At the DFT-PBEsol level, a nanosheet of PbO (uniaxial Δa/a<sub>0</sub> = +2%, with a the shortest lattice vector) shows a strain energy of 1.691 meV/atom and a σ<sub>2D</sub> (uniaxial, tensile positive) of 0.888 N/m.
At the GLLB-SC level, alpha-cristobalite-like CO<sub>2</sub> (remark: doubtful) shows a CBM effective mass of 1.24 m₀.
According to DFT-PBEsol, Na2BaMgP2O8 (space group P-3m1) has a low-frequency dielectric constant of 12.
According to revPBE, orthorhombic ZrNbTaHfO<sub>8</sub> (space group No. 35) ([100] axis strained uniaxially by +2%) (remark: doubtful) has a N(E) within ~0.4 eV of E<sub>F</sub> of 0.493 states/eV per atom.
According to PET-OMat-S (machine-learned potential), orthorhombic AlPtRhFe (space group No. 47) ([010] axis strained uniaxially by +2%) has a strain energy of 2.906 meV/atom and a uniaxial normal stress (compression negative) of 3.365 GPa.
According to PET-MAD-S 1.6 (machine-learned potential), ScY6Li (space group P-6m2) has an atomic volume of 31 Å³/atom.
When HfO2 (P21/c) is measured, the volume is 11.53 Å³/atom (diffraction). At the rVV10 level, tetragonal HfO<sub>2</sub> (space group No. 137) shows an atomic volume of 11 Å³/atom.
According to MACE-MPA-0 (machine-learned potential), rhombohedral BiTi<sub>2</sub>LaO<sub>6</sub> (space group No. 155) (remark: without LO-TO splitting) has a highest-frequency Γ mode without LO–TO splitting of 548 cm⁻¹.
According to DFT-PBEsol, rhombohedral RuIr (space group No. 166) has a calculated energy band gap of 0.0 eV.
According to DFT (r2SCAN), monoclinic WMoZn<sub>6</sub>N<sub>8</sub> (space group No. 6) (+1.5% equibiaxial strain in (010)) has an atomic volume of 12 Å³/atom.
At the SCAN level, InAuSb2 (space group P3m1) shows an atomic volume of 31 Å³/atom.
According to DFT-PBEsol, tetragonal Ti<sub>2</sub>SrBaO<sub>6</sub> (space group No. 107) ([100] axis strained uniaxially by -1%) has an atomic volume of 12 Å³/atom.